Task: estimate the HSE06@PBE result for In3GaTeSe3 (Cm) (uniaxial [001] strain of +1%).
Answer: calculated smallest direct gap 0.796 eV

Task: estimate the SevenNet-l3i5 (machine-learned potential) result for InScAl2N4 (indium scandium aluminum nitride) (P3m1) (biaxially strained by +1% in the (10-10) plane).
Answer: volume 13.1 Å³ per atom

Q: What does LDA give for romarchite (stannous oxide) (biaxially strained by +1.6% in the (001) plane)?
A: The calculated smallest direct gap is 1.857 eV.
Measurements on unstrained SnO (P4/nmm) find a smallest direct gap of 2.27 eV.

Q: What does MACE-MPA-0 (machine-learned potential) give for KLaRu2O6 (potassium lanthanum ruthenium oxide) (Amm2) (biaxially strained by +1.2% in the (001) plane)?
A: The lowest optical phonon at the zone centre (negative if imaginary) is 86.54 cm⁻¹.

Q: What does GGA-PBEsol give for Ga2BAs3 (P3m1) (-1% biaxial strain in the (0001) plane)?
A: The volume is 19.3 Å³ per atom.

Q: What does GGA-PBEsol give for GaAlP2 (gallium aluminum phosphide) (R3m) (biaxially strained by +2.4% in the (0001) plane) (remark: doubtful)?
A: The static dielectric constant is 12.1.

Q: What does GGA-PBEsol give for BaMn2Sb2 (I4/mmm) (+2.4% uniaxial strain along [110], other dimensions held) (remark: not the ground state)?
A: The mean distance to the nearest neighbour is 2.843 Å, the shortest distance from Mn to its first shell of neighbours is 2.660 Å and the longest distance from Mn to its first shell of neighbours is 2.660 Å.

Task: estimate the GGA-PBE result for Ni4FeRu3 (R-3m) (at 7.5 GPa).
Answer: change in volume -3.116 %

Task: estimate the r²SCAN result for Ga2AlSb3 (gallium aluminum antimonide) (Cm) (Cm configuration).
Answer: density 5.060 g/cm³, mean distance to the nearest neighbour 2.659 Å, lattice constant a 7.533 Å, lattice constant b 13.05 Å, lattice constant c 7.534 Å and β of the conventional cell 109.5 °

Q: What does WC give for PtPdNi2 (I4/mmm) (on the lattice of CoPdNi2)?
A: The density of states within about 0.2 eV of the Fermi level is 1.441 states/eV per atom, the mean Fermi velocity is 2.850 10⁵ m/s, the spin polarisation near the Fermi level is -55.56 % and the largest spin moment on one atom is 0.706 μB.

Q: What does r²SCAN give for LaLuS3 (lanthanum lutetium sulfide) (C2/m)?
A: The volume is 24.7 Å³ per atom.

Q: What does GGA-PBEsol give for trimanganese tetroxide (Fd-3m)?
A: The density of states within about 0.4 eV of the Fermi level is 0.529 states/eV per atom, the spin polarisation near the Fermi level is -87.99 % and the largest spin moment on one atom is 3.498 μB.
As measured, Mn3O4 (hausmannite, I41/amd) has an ordered moment of 3.64 μB (for Mn, 4.7 K, octahedral B site).

Q: What does revPBE give for TiWN (titanium tungsten nitride) (P3m1) (uniaxial [0001] strain of +1.5%)?
A: The calculated band gap is 0.00 eV.

Task: estimate the r2SCAN+rVV10 result for PtCoB2 (platinum cobalt boride) (Pmn2_1) (in the FeCoB2 lattice).
Answer: density of states within about 0.2 eV of the Fermi level 0.505 states/eV per atom

Task: estimate the GGA-PBE result for intermetallic CoCuAl2 (P4/mmm) (under 2.5 GPa pressure).
Answer: net magnetic moment 0.11 μB per atom

Q: What does GGA-PBE give for intermetallic Sc2Co2Ni (Cmce)?
A: The net magnetic moment is 0.00 μB per atom.

Q: What does rSCAN give for a 2D slab of Si3C5 (remark: doubtful)?
A: The electron affinity is 4.16 eV.

Q: What does LAK give for intermetallic MnFe2 (Fmmm)?
A: The net magnetic moment is 2.83 μB per atom.

Q: What does LDA give for InGa7P8 (P3m1) (+3% biaxial strain in the (0001) plane, other dimensions held)?
A: The mean electron effective mass is 0.16 electron masses.

Q: What does GGA-PBE give for cubic potassium hexabromotellurate (Fm-3m)?
A: The density is 3.460 g/cm³, the mean distance to the nearest neighbour is 2.983 Å, the lattice constant a is 10.96 Å and the mean distance from the Te site to its 6 nearest neighbours is 2.729 Å.
As measured, it has a = 10.746 Å (diffraction).

Task: estimate the GGA-PBEsol result for V3Sb2 (R-3m) (-1% biaxial strain in the (0001) plane).
Answer: density of states within about 0.2 eV of the Fermi level 0.822 states/eV per atom

Q: What does PBE0@PBE give for LiSr3SbO6 (R-3c)?
A: The calculated band gap is 5.56 eV.

Task: estimate the LDA result for Sn5GeSi4 (Imm2) (biaxially strained by -1% in the (001) plane).
Answer: lattice constant a 4.188 Å, lattice constant b 20.81 Å, lattice constant c 6.023 Å, density 4.926 g/cm³, mean distance to the nearest neighbour 2.514 Å and shortest distance from Sn to its first shell of neighbours 2.562 Å

Q: What does GGA-PBE give for Hf3C2N (C2/m) (+2.25% biaxial strain in (010), no Poisson relaxation)?
A: The density of states within about 0.4 eV of the Fermi level is 0.201 states/eV per atom.

Q: What does r²SCAN give for Sn3GeSi2 (Imm2) (remark: doubtful)?
A: The density of states within about 0.2 eV of the Fermi level is 0.032 states/eV per atom.

Task: estimate the PET-OMat-S (machine-learned potential) result for WMoV2O8 (Cmmm) (remark: doubtful: it relaxed to a cell whose proportions differ from the given one's by over 8%).
Answer: volume 11.4 Å³ per atom

Task: estimate the LDA (VWN) result for ferrous sulfide (Pnma) (remark: doubtful: it includes the strain energy of another functional's geometry).
Answer: energy relative to the P63/mmc structure -58.07 meV/atom

Task: estimate the HSE06@PBE result for Sn2Ge3SiN8 (Cm).
Answer: calculated smallest direct gap 2.333 eV

Task: estimate the GGA-PBE result for Re3C (rhenium carbide) (Cmcm) (under 6 GPa pressure).
Answer: volume 12.3 Å³ per atom

Task: estimate the GGA-PBE result for HfZr3Ti2N6 (hafnium zirconium titanium nitride) (Amm2).
Answer: density of states within about 0.4 eV of the Fermi level 0.375 states/eV per atom

Task: estimate the LDA result for ScGaO3 (R32).
Answer: calculated smallest direct gap 4.024 eV

Task: estimate the LDA (VWN)+SOC result for AgLuS2 (R-3m).
Answer: mean electron effective mass 0.56 electron masses